Computed values

Within r2SCAN+rVV10, a monoclinic AsS2(12-1) slab [P2_1] is found to have a surface energy per unit area of 0.24 J m⁻².
Within DFT (r2SCAN), Pt2SnTe3 [C2/m] is found to have a heat of formation of -0.40 eV/atom.
Within DFT (r2SCAN), trigonal Li6SrCa3P2N8 [P-3m1] is found to have a net magnetic moment μ of 0.00 μB/atom.
Within r2SCAN+rVV10, trigonal Nb3Au2TlC2 [P3m1] is found to have a volume per atom of 15.4 Å^3/atom.
Within DFT (r2SCAN), monoclinic boron oxide [Pc] is found to have a volume per atom of 13.5 Å^3/atom. As measured, B2O3 (P3121) has a volume of 9.05 Å³/atom (diffraction).
hexagonal Ni2AsTe [P-6m2] was studied in DFT (r2SCAN), where its heat of formation equals -0.19 eV/atom.
Within r2SCAN+rVV10, orthorhombic Ba2GeSi [Amm2] is found to have a density of 4.91 g/cc, a ΔE vs. competing phases of 6 meV per atom, an E_coh per atom of 3.98 eV/atom and an electronic DOS g(E_F) of 0.24 per eV per atom.
The (113) surface of Ir3AlSi3 [P41] was studied in DFT-PBEsol, where its surface energy per unit area equals 2.12 J m⁻².
Within DFT (r2SCAN), fluorite-type platinum dialuminide is found to have a spin polarization of the current (negative for minority spin) of 0.00 %, a minimum directional plasma frequency of 8.19 eV, a largest principal plasma frequency of 8.19 eV, a ρλ product of 8.2 10⁻¹⁶ Ω m², a ρλ figure of merit along the optimum axis of 8.2 10⁻¹⁶ Ω m² and a resistivity times electron mean free path along the axis where the product is largest of 8.2 10⁻¹⁶ Ω m².
orthorhombic Ca7CuZn8O16 [Pmn2_1] was studied in r2SCANh, where its volume per atom equals 11.6 Å^3/atom.
orthorhombic Li2MgCdTe2Br2 [Pmc2_1] was studied in DFT (r2SCAN), where its net magnetic moment μ equals 0.00 μB/atom.
Within G₀W₀@r2SCAN (with r2SCAN's spin-orbit coupling added), rhombohedral BAsO3 [R3] is found to have a calculated min. direct gap (G0W0, incl. SOC) of 7.47 eV and a calculated minimum direct gap minus fundamental gap from G0W0 with spin-orbit coupling of 0.73 eV.
Ir4B5 [P63/mmc] was studied in DFT (r2SCAN), where its calculated bandgap equals 0.00 eV.
monoclinic LiMo3O2N2 [P2_1/m] was studied in DFT (r2SCAN), where its density equals 7.65 g/cc, its ΔE vs. competing phases equals 29 meV per atom, its E_coh per atom equals 5.51 eV/atom and its electronic DOS g(E_F) equals 0.25 per eV per atom.
Sr2Pt6Si [R-3m] was studied in DFT (r2SCAN), where its shear modulus μ equals 47 GPa and its Young's modulus equals 126 GPa.
tetragonal Sc2HfTiIr4 [P4/mmm] was studied in DFT (r2SCAN), where its shear modulus μ equals 87 GPa and its Young's modulus equals 226 GPa.
Within DFT (r2SCAN), a hexagonal LaNiZn(11-21) slab [P-62m] (spin polarization neglected) is found to have a surface energy per unit area of 1.02 J m⁻².
monoclinic Lu5Y6CuO18 [Cm] was studied in DFT (r2SCAN), where its density equals 6.94 g/cc, its ΔE vs. competing phases equals 79 meV per atom and its E_coh per atom equals 6.91 eV/atom.
a tetragonal TaInAl2(112) slab [I4/mmm] was studied in DFT (r2SCAN), where its surface energy per unit area equals 1.28 J m⁻².
The (111) surface of AgAl2 [Fm-3m] was studied in DFT (r2SCAN), where its WF equals 4.35 eV.
Ta2Ga3Ge [Amm2] was studied in DFT (r2SCAN), where its density equals 11.09 g/cc, its E_coh per atom equals 4.96 eV/atom and its electronic DOS g(E_F) equals 0.218 per eV per atom.
Within DFT (r2SCAN), tetragonal Bi4PdO5(SO4)2 [P-4] is found to have a bulk modulus of 22 GPa.
a monoclinic Li8Th3ZrTe12(100) slab [C2] was studied in DFT (r2SCAN), where its surface energy per unit area equals 0.59 J m⁻².
monoclinic Bi6MoO9Cl6 [Pc] was studied in hybrid DFT (HSE06), where its calculated direct band gap equals 3.12 eV and its calculated band gap with SOC equals 2.69 eV.